Calculated properties

Bi18 C1 In4 Ni1 Zr30 (#157), (10-12) surface plane, no spin by r2SCAN => surface energy 1.20 J/m²
Ru1 S13 Sr1 Th13 (#123) by r2SCAN => net magnetic moment 0.00 μB per atom
CaCu5-type ThNi₅, (11-22) surface plane by r2SCAN => surface energy 2.25 J/m²
Fe2ZrSi (Fm-3m), (210) surface, no spin by r2SCAN => surface energy 2.73 J/m²
As1 Nb1 O5 (#85) by r²SCAN+D4 => net magnetic moment 0.00 μB per atom
Ba2 O7 Sr1 Ti2 (#166), (11-20) surface plane by r2SCAN => semilocal electron affinity 2.10 eV, semilocal ionisation energy 6.05 eV
Ba24 I30 Rh1 Sb5 (#12), (001) surface plane by r2SCAN => surface energy 0.12 J/m²
Cu2 O4 Sr1 (#88), (001) surface plane, slab: large by the study of adsorption in HSE06 (starting from r²SCAN's structures) => adsorption energy of OH by HSE06 1.71 eV
Zr6Pt7Ga16 (Fm-3m) by r²SCAN, harmonic => lowest optical phonon at Γ (negative if imaginary) by r2SCAN -47 cm⁻¹, highest phonon at Γ without the LO shift by r2SCAN 229 cm⁻¹, lowest phonon among the waves that double the cell (negative if imaginary) by r2SCAN -59 cm⁻¹, most imaginary phonon (negative, or 0 if there is none) by r2SCAN -59 cm⁻¹, top of the phonon spectrum by r2SCAN 232 cm⁻¹
NaBiS2 (C2/m) by r²SCAN+rVV10 => density 5.30 g/cm³, energy above competing phases 12 meV/atom, cohesive energy 3.34 eV/atom
C2 La10 N5 O3 (#12) by r²SCAN+rVV10 => shear modulus 66 GPa, Young's modulus 168 GPa
Ge7Si3O20 (Cmmm) by r2SCAN => calculated band gap 3.37 eV
MgAgSb (F-43m) by r²SCAN+rVV10 => net magnetic moment 0.00 μB per atom
Nb2 O8 Rb1 Ta1 (#13) by r²SCAN+rVV10 => bulk modulus 79 GPa
Ga₂Mo₃O₁₂ (gallium(III) molybdate) (#60) by r2SCAN => formation energy -2.08 eV per atom
Sb1 Te5 (#164) by r²SCAN+D4 => density 6.36 g/cm³, energy above competing phases 46 meV/atom
Al3 C13 S7 Zn1 Zr16 (#156), no spin by r2SCAN => volume 14.9 Å³ per atom
Ca2MgTeO6 (P-1), (10-1) surface by r2SCAN => ionization potential 5.45 eV
chopinite Mg3(PO4)2 (P21/c) by HSE06 => volume 11.1 Å³ per atom [lab value: volume 10.99 Å³/atom (diffraction)]
Ni2Pt9CuZn3Al (Pmmm), (101) surface by r2SCAN => adsorption energy of whole H2O in r2SCAN -0.62 eV
Hf1 Ni1 O12 W3 (#198) by HSE06 => largest atomic moment 1.75 μB, magnetisation 0.00 T, lead of parallel spins over the best other order -1 meV per magnetic atom
Pd2Cu8AgAu13 (P4mm) by r2SCAN => shear modulus 37 GPa, Young's modulus 102 GPa
As2 Ca3 Ga1 Li1 S2 (#10) by HSE06 => calculated band gap 1.31 eV
B6 Co20 Ta3 (#225) by r2SCAN => density 10.21 g/cm³, energy above competing phases 33 meV/atom, cohesive energy 5.59 eV/atom, states at Fermi level 0.65 per eV per atom
Ba1 Pd1 Se1 (#198) by r²SCANh => net magnetic moment 0.00 μB per atom
Al1 Ni1 Pd4 Pt8 (#166) by r2SCAN => largest atomic moment 1.18 μB, magnetisation 0.00 T, size of the spin polarisation at Fermi level 0.00 %, lead of parallel spins over the best other order -5 meV per magnetic atom
MgPd7Si2 (I4/mmm) by r2SCAN => shear modulus 57 GPa, Young's modulus 152 GPa
Al1 Mo1 Sc1 (#62) by r2SCAN => net magnetic moment 0.00 μB per atom
monoclinic lanthanum orthotantalate (#14) by HSEsol => net magnetic moment 0.00 μB per atom
ScWRu2 (Fm-3m), (110) surface by r2SCAN => surface energy 1.83 J/m²
LaNbO4 (I41/a) by HSE06 => formation energy -3.27 eV per atom
C2 Sc1 Ta1 (#141) by r2SCAN => density 8.94 g/cm³, energy above competing phases 19 meV/atom, cohesive energy 7.61 eV/atom, states at Fermi level 0.12 per eV per atom